Calculated properties

| crystal | space group | system | functional | remark | result | experiment |
|---|---|---|---|---|---|---|
| AgCuNiSn | R3m | - | DFT-PBEsol | - | density of states N(E) averaged over approximately E_F ± 0.2 eV 0.418 states/eV per atom | - |
| InAlSe₃ | P6₃/mmc | - | DFT-PBE | doubtful | density of states N(E) averaged over approximately E_F ± 0.2 eV 0.010 states/eV per atom | - |
| B1 YSe | - | under biaxial strain of -2.4% in the (001) plane | DFT-r2SCAN | - | density of states N(E) averaged over approximately E_F ± 0.2 eV 0.461 states/eV per atom; Fermi-surface average of v_F 8.824 10⁵ m/s; strain energy 21.03 meV per atom; average in-plane stress (tensile positive) -6.278 GPa | - |
| NdIr₃B₂ | P6/mmm | [11-20] axis strained by +2.4%, remaining dimensions unchanged | DFT-PBEsol | - | density of states N(E) averaged over approximately E_F ± 0.2 eV 1.350 states/eV per atom; spin polarization near E_F 87.63 %; largest single-site spin moment (m_max) 3.119 μB; strain energy 9.497 meV per atom; longitudinal stress in uniaxial tension (+) or compression (−) 9.329 GPa | - |
| HfTe₂ | - | sheet | PW91 | - | density of states N(E) averaged over approximately E_F ± 0.2 eV 0.234 states/eV per atom; mean in-plane stiffness (2D Young's modulus) 44.06 N/m | - |
| CsCl-type LuHg | - | - | DFT (LDA) | - | density of states N(E) averaged over approximately E_F ± 0.2 eV 0.708 states/eV per atom; Fermi-surface average of v_F 5.155 10⁵ m/s | - |
| FeCO₃ | R-3c | 5 GPa | DFT-PBE | - | density of states N(E) averaged over approximately E_F ± 0.2 eV 0.813 states/eV per atom; spin polarization near E_F -100 %; largest single-site spin moment (m_max) 3.495 μB | FeCO3 (calcite type, R-3c) at ambient pressure: ordered moment = 5 μB (for Fe, neutron diffraction) |
| CuSnO₂ | P4mm | - | DFT (LDA) | - | density of states N(E) averaged over approximately E_F ± 0.2 eV 0.410 states/eV per atom; Fermi-surface average of v_F 3.411 10⁵ m/s | - |
| AgCuPdSn | R3m | 9 GPa | DFT-PBEsol | - | density of states N(E) averaged over approximately E_F ± 0.2 eV 0.314 states/eV per atom | - |
| ordered NiSi₀.₂₅Ge₀.₇₅ | Cm | -0.8% uniaxial strain parallel to [100] | optB88-vdW | - | density of states N(E) averaged over approximately E_F ± 0.2 eV 0.366 states/eV per atom | - |
| W3Mo3B2P2 | Amm2 | -1% biaxial strain in the (001) plane | DFT-PBEsol | - | density of states N(E) averaged over approximately E_F ± 0.2 eV 0.544 states/eV per atom; strain energy 3.496 meV per atom; average in-plane stress (tensile positive) -4.492 GPa | - |
| ordered PdNiGe₀.₅Si₁.₅ | Pm | under biaxial strain of +1.5% in the (001) plane | DFT-r2SCAN | - | density of states N(E) averaged over approximately E_F ± 0.2 eV 0.288 states/eV per atom | - |
| PdNiGe | P3m1 | - | BLYP | - | density of states N(E) averaged over approximately E_F ± 0.2 eV 0.526 states/eV per atom | - |
| Nb3As | Pm-3n | +3.38% shear strain between [001] and [110] | DFT-r2SCAN | doubtful | density of states N(E) averaged over approximately E_F ± 0.2 eV 0.414 states/eV per atom | - |
| ZrTiInN | P-6m2 | -0.75% biaxial strain in the (0001) plane | DFT-PBE | - | density of states N(E) averaged over approximately E_F ± 0.2 eV 0.489 states/eV per atom; strain energy 1.361 meV per atom; average in-plane stress (tensile positive) -1.880 GPa | - |
| ScTi3C4 | Cmmm | +3% biaxial strain in the (010) plane | DFT-PBE | - | density of states N(E) averaged over approximately E_F ± 0.2 eV 0.275 states/eV per atom; strain energy 27.32 meV per atom; average in-plane stress (tensile positive) 12.57 GPa | - |
| Ni₃Sn₄ | C2/m | under biaxial strain of +1.5% in the (001) plane | DFT-PBE | - | density of states N(E) averaged over approximately E_F ± 0.2 eV 0.459 states/eV per atom; strain energy 3.769 meV per atom; average in-plane stress (tensile positive) 2.242 GPa | - |
| fct FePt | - | - | DFT-PBEsol | - | density of states N(E) averaged over approximately E_F ± 0.2 eV 0.639 states/eV per atom; spin polarization near E_F -35.73 %; largest single-site spin moment (m_max) 2.834 μB | ordered moment = 2.8 μB (for Fe, by neutron diffraction, on a bulk sample) |
| Ag₃Cu₃Al₂ | R-3m | - | PBE+D3+SOC | doubtful: the k-mesh, or the interpolation on it, may be too coarse | density of states N(E) averaged over approximately E_F ± 0.2 eV 0.283 states/eV per atom | - |
| K2CuFeF6 | P4/mmm | - | AM05 | - | density of states N(E) averaged over approximately E_F ± 0.2 eV 0.425 states/eV per atom; spin polarization near E_F -59.09 %; largest single-site spin moment (m_max) 3.903 μB | - |
| La₂PdCuSi₄ | Amm2 | - | DFT-PBE | - | density of states N(E) averaged over approximately E_F ± 0.2 eV 0.440 states/eV per atom | - |
| Li3Cd | Fm-3m | +1.5% uniaxial strain along [111] | SCAN | doubtful: the k-mesh, or the interpolation on it, may be too coarse | density of states N(E) averaged over approximately E_F ± 0.2 eV 0.423 states/eV per atom; Fermi-surface average of v_F 8.231 10⁵ m/s | - |
| Sr₂ZrNbO₆ | I4/m | - | DFT-r2SCAN | - | density of states N(E) averaged over approximately E_F ± 0.2 eV 0.240 states/eV per atom; E − E(P4/mmm) -16.17 meV per atom | - |
| NaHgAs | P4/nmm | - | LAK | - | density of states N(E) averaged over approximately E_F ± 0.2 eV 0.137 states/eV per atom | - |
| Ru₉Pt | P-6m2 | - | DFT-PBE | - | density of states N(E) averaged over approximately E_F ± 0.2 eV 0.874 states/eV per atom | - |
| AgTiAl₂ | P-6m2 | - | DFT-r2SCAN | - | density of states N(E) averaged over approximately E_F ± 0.2 eV 0.445 states/eV per atom; Fermi-surface average of v_F 3.988 10⁵ m/s | - |
| Zr₆FeTe₂ | P-62m | applied [0001]–[11-20] shear of +2.25% | DFT-r2SCAN | - | density of states N(E) averaged over approximately E_F ± 0.2 eV 0.792 states/eV per atom; strain energy 2.661 meV per atom; tangential stress 1.758 GPa | - |
| Li₄HgGeO₄ | C2/m | 3 GPa | DFT-PBE | - | density of states N(E) averaged over approximately E_F ± 0.2 eV 0.162 states/eV per atom | - |
| Te | Pm-3m | applied [110]–[001] shear of +1.5% | DFT-PBE | doubtful: the differences between the cells may be largely numerical noise or rounding | density of states N(E) averaged over approximately E_F ± 0.2 eV 0.594 states/eV per atom | - |
| Mn₂NCl | P3m1 | - | MS2 | - | density of states N(E) averaged over approximately E_F ± 0.2 eV 0.227 states/eV per atom; Fermi-surface average of v_F 2.081 10⁵ m/s; spin polarization near E_F -19.76 %; largest single-site spin moment (m_max) 3.300 μB | - |
| Ru₃Co | Imm2 | -3% uniaxial strain parallel to [010] | DFT (LDA) | - | density of states N(E) averaged over approximately E_F ± 0.2 eV 1.081 states/eV per atom; Fermi-surface average of v_F 3.778 10⁵ m/s; spin polarization near E_F 5.04 %; largest single-site spin moment (m_max) 0.328 μB | - |
| YHg | Pm-3m | under biaxial strain of -1% in the (001) plane | DFT-PBEsol | - | density of states N(E) averaged over approximately E_F ± 0.2 eV 1.166 states/eV per atom; Fermi-surface average of v_F 3.195 10⁵ m/s; strain energy 1.339 meV per atom; average in-plane stress (tensile positive) -0.786 GPa | - |